We ran PET-OMat-S (machine-learned potential) on Zr2VN3 (No. 164) and found that its bulk modulus is 235 GPa.
When the (0001) surface of PaPt3 (P63/mmc) (10.1 Å film) is calculated with MACE-MPA-0 (machine-learned potential), the surface energy is 1.3 J/m2.
When In_Mo (site 2 of 3) in ZrMo3Te8 (No. 6) (1 in 6) is calculated with DFT-r2SCAN, the density of states within about 0.4 eV of the Fermi level is 0.570 states/eV per atom.
We ran DFT-PBE on V_In^{×} (site 1 of 4) in In4AlGaN6 (No. 8) (36-atom cell) and found that its net spin moment of the cell is 3 μB and its largest spin moment on one atom is 0.487 μB.
We ran DFT-r2SCAN on Fe4Ni3PdB8 (No. 8) and found that its volume is 8 Å³/atom.
We ran DFT-r2SCAN on a neutral B vacancy (site 1 of 2) in β-MoB2 (R-3m) (24-atom cell) and found that its mean outward shift of the defect site's first shell of neighbours is 0.100 Å and its largest shift of a host atom is 0.104 Å.
When V_Cl^{×} in Cs2NaAlCl6 (No. 225) (30-atom cell) is calculated with DFT-r2SCAN, the net spin moment of the cell is 1 μB and the largest spin moment on one atom is 0.176 μB.
We ran DFT-PBE on Ge5C3 (No. 215) and found that its bulk modulus is 117 GPa.
We ran DFT (LDA) on Hf4C3N (No. 221) and found that its volume is 12 Å³/atom.
We ran rev-vdW-DF2 on a nanosheet of Mo5Se7Te3 (No. 8) (1 layer) (remark: doubtful) and found that its electron affinity is 4.1 eV.
When In_Sn in ilmenite ZnSnO3 (1 in 8) is calculated with DFT-PBE, the computed widest gap near the Fermi level is 1.223 eV and the computed gap between filled and empty levels is 0.000 eV. Experiment gives undoped ZnSnO3 (R-3) an optical gap of 3.7 eV (at an unstated temperature, by optical absorption).
We ran PBE0@PBE on a nanosheet of HPbOCl (No. 12) (1 layer) and found that its computed band gap is 5.1 eV.
When a neutral Ta-on-V antisite in TaNbVN3 (P3m1) (24-atom cell) is calculated with DFT-PBE, the mean outward shift of the defect site's first shell of neighbours is 0.031 Å and the largest shift of a host atom is 0.037 Å.
We ran SCAN on LaCu2Ni3 (No. 191) (remark: doubtful: it includes the strain energy of another functional's geometry) and found that its formation energy is -0.2 eV/atom. Experiment gives it a formation enthalpy of -128.3 kJ/mol (298 K).
When the (110) surface of zinc blende GaAs (No. 216) (10.2 Å film) is calculated with GLLB-SC, the computed smallest direct gap is 1.639 eV. Experiment gives bulk GaAs (cubic, F-43m) a band gap of 1.35 eV.
When a nanosheet of Sr2SbPSe6 is calculated with DFT-PBE (remark: doubtful: the cell and its end members may not have kept one structure), the energy of mixing from SrSbSe3 and SrPSe3 as such sheets is 9.078 meV/atom.
When Co3Ru (P63/mmc) is calculated with DFT-PBE, the net magnetic moment is 0.8 μB/atom.
We ran SCAN on InGaSbP (No. 24) (remark: doubtful: it includes the strain energy of another functional's geometry) and found that its energy of mixing from InGaSb2 and InGaP2 in the P-4m2 structure is 31.54 meV/atom.
We ran DFT-r2SCAN on In2AlN2P (No. 8) and found that its volume is 17 Å³/atom.
We ran DFT-PBEsol on MgZn3F8 (No. 71) (remark: doubtful) and found that its hole mass (harmonic mean over directions) is 1.949 m_e.
We ran DFT-r2SCAN on N substituting for O (next to 1 Hf and 2 Zr) in HfZr2TiO8 (C222) (12.5% N) and found that its net spin moment of the cell is 0.999 μB.
When Ta3Hf3Sb2 (No. 25) is calculated with DFT-PBEsol, the density of states within about 0.4 eV of the Fermi level is 1.012 states/eV per atom.
When Cd4Zn2S5Se (P1) is calculated with DFT-PBE, the lattice constant a is 4.108 Å, the lattice constant b is 6.732 Å and the lattice constant c is 10.90 Å.
We ran DFT-PBE on the (11-20) surface of Ti4HgPbC2 (P-6m2) (7.8 Å film) and found that its work function is 3.1 eV.